Calculated properties

AgAl3 (Pm-3m) | DFT (PBEsol) | volume 16.4 Å³ per atom
Li6BiSb (P4/mmm), 1 + 1 superlattice | DFT (r2SCAN) (remark: doubtful) | volume 17.9 Å³ per atom
hexagonal-diamond Ge (P63/mmc), at 6 GPa | DFT (r2SCAN) | volume 21.3 Å³ per atom; vs experiment: Ge (Fd-3m) at ambient pressure: volume = 22.63 Å³/atom (298 K, diffraction)
TaSiC2 (P3m1) | MACE-MPA-0 (machine-learned potential) | volume 12.6 Å³ per atom
α-titanium (P63/mmc), at 4.5 GPa | AM05 | volume 16.3 Å³ per atom; vs experiment: Ti (P63/mmc) at ambient pressure: volume = 17.66 Å³/atom (diffraction)
cubic boron arsenide, at 6 GPa | DFT (PBE) | volume 13.4 Å³ per atom; vs experiment: BAs (F-43m) at ambient pressure: volume = 13.63 Å³/atom (diffraction)
rock-salt CaS (Fm-3m), -1.2% uniaxial strain along [001] | PET-OMAD-S (machine-learned potential) | volume 22.2 Å³ per atom; vs experiment: unstrained CaS (Fm-3m): volume = 23.03 Å³/atom (diffraction)
BaCa2Sb2 (P-3m1) | DFT-LDA | volume 36.3 Å³ per atom
ordered Si0.5Ge0.5 (P-3m1), +3% biaxial strain in the (0001) plane | PBE+D2 | volume 22.1 Å³ per atom
Ga3N2P (P3m1) | DFT (PBEsol) | volume 14.0 Å³ per atom
indium(III) phosphide, +1.5% biaxial strain in the (001) plane | Vashishta (force field) | volume 25.6 Å³ per atom; vs experiment: unstrained InP (F-43m): volume = 25.03 Å³/atom (diffraction)
zinc(II) oxide, +2.25% uniaxial strain along [0001] | vdW-DF-cx | volume 12.0 Å³ per atom; vs experiment: unstrained ZnO (P63mc): volume = 11.90 Å³/atom (298 K, diffraction)
hexagonal diamond silicon, -1.5% biaxial strain in the (10-10) plane | DFT (r2SCAN) | volume 19.7 Å³ per atom; vs experiment: unstrained Si (Fd-3m): volume = 20.02 Å³/atom (298 K, diffraction)
Ca3CdHg2 (P-3m1) | DFT-LDA | volume 24.8 Å³ per atom
ordered Ge0.25Si0.75 (P-4m2) | PET-OMAD-S (machine-learned potential) | volume 20.6 Å³ per atom
ScAlN2 (R3m) | PET-MAD-S 1.6 (machine-learned potential) | volume 12.4 Å³ per atom